DFT results

At the HSE06 hybrid DFT level, MgCd₂S₂Se [Imm2] (external pressure of 2 GPa) shows a volume of 24.8 Å³ per atom.

According to HSE06 hybrid DFT, Zr₂TaRh [P4/mmm] has a volume of 18.9 Å³ per atom.

At the DFT (PBEsol) level, Re₄S₄Te₃Se [R3m] shows a volume of 20.4 Å³ per atom.

At the r2SCAN meta-GGA level, Cd₂HgTe₃ [Cmc2₁] shows a volume of 35.4 Å³ per atom.

According to WC, YZnGa [P6₃mc] (external pressure of 4 GPa) has a volume of 18.6 Å³ per atom.

According to PET-OMat-S (machine-learned potential), CaMgLaAg [P4mm] has a volume of 29.1 Å³ per atom.

According to OFR2, Sr₃SiO [Imma] has a volume of 25.2 Å³ per atom. In experiments on Sr3SiO (Pnma), the volume is 25.54 Å³/atom (diffraction).

At the HSE06 hybrid DFT level, Hf₃ZrZn₂N₂ [Cm] shows a volume of 15.7 Å³ per atom.

At the r2SCAN meta-GGA level, OsSi₄As₄ [P1] shows a volume of 18.9 Å³ per atom.

According to HSE12s, Au₅Al [Cmmm] has a volume of 17.1 Å³ per atom.

According to SevenNet-0 (machine-learned potential), SrGeNb₂O₈ [C2/m] has a volume of 16.0 Å³ per atom.

According to r2SCAN meta-GGA, SrCdOTe [Cmc2₁] has a volume of 26.4 Å³ per atom.

According to DFT (PBEsol), ordered BeS₀.₅Te₀.₅ [I4̄2d] (ε_biax = +1.2% in the (001) plane) has a volume of 18.0 Å³ per atom.

At the SevenNet-0 (machine-learned potential) level, KCo₂P₂ [I4/mmm] shows a volume of 18.5 Å³ per atom.

At the Stillinger-Weber (force field) level, zincblende zinc sulphide [F4̄3m] (-1% axial strain in the [001] direction) shows a volume of 19.7 Å³ per atom. In experiments on unstrained ZnS (F-43m), the volume is 19.09 Å³/atom (diffraction).

At the PET-MAD-S 1.6 (machine-learned potential) level, ordered Mg₀.₇₅Hg₀.₂₅S [P4̄3m] shows a volume of 23.5 Å³ per atom.